## cubic Tl₂TeCl₆ [Fm-3m, cubic], P = 1 GPa
DFT (r2SCAN) results
average volume per atom: 27.7 A^3/atom
lab value: Tl2TeCl6 (Fm-3m) at ambient pressure: volume = 28.68 Å³/atom (diffraction)